DFT results

## GaAl₂Sb₃, (11-20)-oriented slab, slab thickness ca. 9 Å, Miller indices {110} referred to the underlying cubic lattice
DFT (r2SCAN) results
computed energy gap: 0.90 eV

## Mg₄PbP₂As₂ in #123, neutral magnesium-on-lead antisite defect, 36-atom supercell, referenced to the pure elements
PET-OMAD-S (machine-learned potential) results
defect formation energy: -0.57 eV

## CoNiAl₂ in #123
SCAN results
density of states N(E) averaged over approximately E_F ± 0.2 eV: 0.524 states/eV per atom
mean Fermi velocity ⟨v_F⟩: 3.747 10⁵ m/s

## ordered Hf₀.₇₅Ti₀.₂₅N in #221, zirconium at the titanium position, 1 out of 4
DFT (PBEsol) results
energy of substitution: -0.18 eV

## GaAs (gallium arsenide), neutral gallium vacancy, cell size N_atoms = 32
DFT (PBEsol) results
remark: doubtful: the moment doesn't fit the electron count, so bands are partly filled on this k-mesh
computed largest gap near E_F: 0.290 eV
computed HOMO-LUMO gap: 0.000 eV
experiment: undoped GaAs (F-43m): band gap 1.42 eV (298 K, direct)

## RuCoCuAl3 in Amm2
DFT (PBE) results
computed energy gap: 0.00 eV

## 1T-hafnium disulfide in #164
PBE+D3(BJ) results
hole effective mass (harmonic mean over directions): 0.641 m₀

## W₂MoSi₆ in #69, (100) slab, 9.1 Å slab
DFT (PBEsol) results
density of states N(E) averaged over approximately E_F ± 0.2 eV: 0.490 states/eV per atom

## CdCl₂ (cadmium chloride) in #166, nanosheet, 2-layer-thick film
hybrid DFT (HSE06) results
computed direct band gap: 4.941 eV
experiment: bulk CdCl2 (R-3m): band gap 6.4 eV (single crystal, near-normal-incidence reflectance)

## RhCuAl₄ in #97
PET-OMAD-S (machine-learned potential) results
remark: without LO-TO splitting
highest-frequency Γ mode without LO–TO splitting: 345 cm^-1

## half-Heusler TiNiSi
DFT (PBE) results
computed direct band gap: 1.274 eV

## WMoS₃Se in #156, niobium at the tungsten position (site 1 of 2), Nb doping level: 25%
PBE+D3(BJ) results
unit-cell edge length a: 3.199 Å
cell parameter along the c axis: 24.44 Å
average distance from the dopant site to its 6 nearest neighbors: 2.501 Å
relative change in volume per atom: 0.766 %